r²SCAN predicts that lead tetrafluoride (No. 139) has an average volume per atom of 15 Å^3/atom. In the lab, it shows a volume of 14.48 Å³/atom (diffraction). PBEsol+DMFT at 600 K with a fixed double counting, paramagnetic gives NiTaB (No. 62) (double counting: fixed, bands: pbesol, kelvin: 600) an Eg (DMFT, paramagnetic) of 0.0 eV, a DMFT mass renormalization of 1.10, an electronic specific heat coefficient γ per formula unit from dynamical mean-field theory of 0.6 mJ/(mol K²), a largest dynamically screened local magnetic moment along a single axis in the paramagnetic phase (DMFT) of 0.03 μ_B and a maximum instantaneous local moment along a single axis (DMFT) of 1.08 μ_B.